Simulation summary

crystal & space group & case & functional & result & measured \\
\hline
MnGeO$_3$ & C2/c & spins ferromagnetic & HLE17 & maximum atom-resolved spin moment 4.652 μB & MnGeO3 (C2/c): ordered moment 4.29 μB (for Mn, 4 K, neutron powder diffraction) \\
WCrSi$_4$C$_6$ & P3m1 & +1.6% biaxial strain in the (0001) plane & r²SCAN & mean density of states in a window of roughly ±0.4 eV centred on E$_F$ 0.186 states/eV per atom; spin polarization P close to the Fermi level 17.60 %; maximum atom-resolved spin moment 2.276 μB; E(ε) − E(0) 8.873 meV/atom; direction-averaged in-plane stress σ$_{ip}$ (positive for tension) 7.972 GPa & - \\